Calculated properties

We ran DFT (LDA) on Ni1 Ru1 Y2(110) surface (P4/mmm) (film 7.1 angstroms in thickness) and found that its calculated bandgap energy is 0.00 eV.
We ran DFT-r2SCAN on Al1 Cu3 La2 Pd3 (P1) and found that its calculated bandgap energy is 0.00 eV.
When Cl1 H1 Ni1 O1(11-20) surface (P6_3mc) (film 5.0 angstroms in thickness) is calculated with DFT-PBEsol (remark: doubtful: the gap is so narrow that the bands may be crossed or inverted), the calculated bandgap energy is 0.03 eV.
When Ag2 Sr1 Zn2(100) surface (P4/nmm) (film 8.9 angstroms in thickness) is calculated with BEEF-vdW, the calculated bandgap energy is 0.00 eV.
When B1 C1 Co1 La1 (P4/nmm) is calculated with DFT-HSE06, the calculated bandgap energy is 0.00 eV.
Experimentally, bulk BeGeN2 (Pmc21) has a band gap of 4.9 eV (powder, diffuse reflectance). When chalcopyrite BeGeN2(110) surface (film 4.4 angstroms in thickness) is calculated with DFT-HSE06, the calculated bandgap energy is 2.28 eV.
When the (100) surface of Al5P2AsSb2 (Imm2) (6.1 Å film) is calculated with TASK, the calculated bandgap energy is 0.66 eV.
When Cl4 Cs2 O2 Ru1 (I4/mmm) is calculated with DFT-HSE06, the calculated bandgap energy is 3.27 eV.
When InGaAsSb (Cm) is calculated with sX-LDA, the calculated bandgap energy is 0.00 eV.
When SnGe2C3Si2 (P1) is calculated with r2SCANh, the calculated bandgap energy is 0.67 eV.
We ran rVV10 on a sheet of Ge4SSe2Te (Pm) (2 layers) and found that its calculated bandgap energy is 0.96 eV.
We ran BEEF-vdW on Cu2 Pd1 Sc2(100) surface (P4/mbm) (film 13.7 angstroms in thickness) and found that its calculated bandgap energy is 0.00 eV.
We ran HSE06+D3(BJ) on Ag1 C2 Cu1 N2 O2 (P-1) and found that its calculated bandgap energy is 3.12 eV.
When O2 Zr1 (P21/c) is measured, the band gap is 5.5 eV. When O2 Zr1 (P4/nbm) is calculated with DFT (LDA), the calculated bandgap energy is 3.99 eV.
When As1 Ga1 In1 P1 (P222_1) is calculated with DFT-HSE06, the calculated bandgap energy is 1.27 eV.
When Cl5 Cs4 I7 Pb4 (Pm) is calculated with r2SCAN0, the calculated bandgap energy is 4.20 eV.
We ran HISS on Cu1 La1 Pd1 Sn2(100) surface (P4/nmm) (film 9.0 angstroms in thickness) and found that its calculated bandgap energy is 0.00 eV.
We ran DFT-HSE06 on a slab cut parallel to the (100) plane of Ag1 Ca1 Pd1 Si2 (thickness: approx. 10 Å) and found that its calculated bandgap energy is 0.00 eV.
We ran DFT-HSE06 on Al1 Ni2 Ti3 (P4/mmm) and found that its calculated bandgap energy is 0.00 eV.
As measured, FeSi (B20, P213) has a band gap of 0.05 eV (at low temperature, approximate). We ran DFT-r2SCAN on B2 FeSi and found that its calculated bandgap energy is 0.00 eV.
When BaPd2GaSb (P4/nmm) is calculated with DFT-HSE06, the calculated bandgap energy is 0.00 eV.
When Ru1 Si3 Th1(100) surface (I4mm) (film 6.3 angstroms in thickness) is calculated with DFT-HSE06, the calculated bandgap energy is 0.00 eV.
We ran DFT-HSE06 on Al1 Nb2 V3(10-10) surface (P6_3/mmc) (film 12.7 angstroms in thickness) and found that its calculated bandgap energy is 0.00 eV.
When Ga1 Ge2 Mg1 Sr1(100) surface (I-4m2) (film 8.6 angstroms in thickness) is calculated with rev-vdW-DF2, the calculated bandgap energy is 0.00 eV.